With optB86b-vdW, we obtain for Hf2Pt2ZnHg (space group C2/m, monoclinic) ((001)-plane biaxial strain: +1.6%) a density of states within about 0.2 eV of the Fermi level of 0.412 states/eV per atom.

Calculations on Rh2Bi2SeS (space group P21) with AM05 yield a calculated band gap of 0.3 eV.

Calculations on Be2Sn2P3Sb (space group C2, monoclinic) (same cell size and shape as Be2Sn2P3As) with TPSSh yield a calculated smallest direct gap of 0.895 eV.

With DFT-r2SCAN, we obtain for InGa2P2Sb (space group Cm, monoclinic) a density of states within about 0.4 eV of the Fermi level of 0.045 states/eV per atom.

With r2SCAN+SOC, we obtain for Ba2Al3Si (space group P-6m2, hexagonal) a volume of 30 Å³/atom.

With PET-OMat-S (machine-learned potential), we obtain for Mg2IrAl3 (space group P63/mmc, hexagonal) (remark: without LO-TO splitting) a highest zone-center phonon of 477 cm-1.

Calculations on GaAlP2 (space group P3m1) (+2% uniaxial strain along [11-20]) with DFT-PBEsol yield an energy relative to the unstrained cell of 3.177 meV/atom and a uniaxial stress, positive in tension of 2.505 GPa.

With DFT-PBEsol, we obtain for LaYGa2Si2 (space group P-3m1, trigonal) a density of states within about 0.2 eV of the Fermi level of 0.229 states/eV per atom, a shear modulus (Hill average) of 57.84 GPa, a Young's modulus (Hill average) of 140.7 GPa, an elastic constant C11 of 181.2 GPa, an elastic constant C12 of 62.62 GPa and an elastic constant C13 of 52.30 GPa.

Calculations on Cu2Sb-type MnAlGe (space group P4/nmm, tetragonal) (+1% uniaxial strain parallel to [001]) with vdW-DF-cx yield a density of states within about 0.2 eV of the Fermi level of 0.444 states/eV per atom, a spin polarisation near the Fermi level of 3.01 % and a largest spin moment on one atom of 2.197 μB. Measurements on unstrained MnAlGe (Cu2Sb type, P4/nmm) find an ordered moment of 1.7 μB (for Mn, M(I) site).

With MS-B86bl, we obtain for Sr4NiPtZn2N2 (space group I4/mmm, tetragonal) a formation energy of -0.3 eV/atom.

With PET-MAD-S 1.6 (machine-learned potential), we obtain for Sr2Ir2InSi (space group P4mm) a volume of 25 Å³/atom.

With r2SCAN+D3(BJ), we obtain for Mg2AsPSe6 (space group R3, rhombohedral) a hole mass (harmonic mean over directions) of 0.916 m_e, a highest zone-centre vibration of the computed cell of 446.5 cm⁻¹ and an energy of mixing from MgPSe3 and MgAsSe3 in the R-3 structure of 3.478 meV/atom.

With DFT-r2SCAN, we obtain for TaPd6In (space group P4/mmm, tetragonal) a density of 12.46 g/cm³, a mean distance to the nearest neighbour of 2.753 Å, a lattice constant a of 3.960 Å, a lattice constant c of 7.940 Å and a mean distance from the Ta site to its 12 nearest neighbours of 2.758 Å.

With DFT-r2SCAN, we obtain for V8Au (space group I4/mmm, tetragonal) ((001) in-plane biaxial strain of +2%, no out-of-plane cell relaxation) a mean distance to the nearest neighbour of 2.562 Å, a shortest distance from V to its first shell of neighbours of 2.470 Å and a longest distance from V to its first shell of neighbours of 3.187 Å.

Calculations on BaBe2As2 (space group I4/mmm, tetragonal) with DFT-PBEsol yield a shear modulus (Hill average) of 41.47 GPa, a Young's modulus (Hill average) of 102.3 GPa, an elastic constant C11 of 142.6 GPa, an elastic constant C12 of 17.45 GPa, an elastic constant C13 of 38.42 GPa and an elastic constant C33 of 104.3 GPa.

With DD-RSH-CAM, we obtain for AgAlS2 (space group P3m1) (+1.5% biaxial strain in the (11-20) plane, other dimensions held) a calculated band gap of 2.9 eV. As measured, unstrained AgAlS2 (I-42d) has a band gap of 3.13 eV (single crystal, room-temperature gap).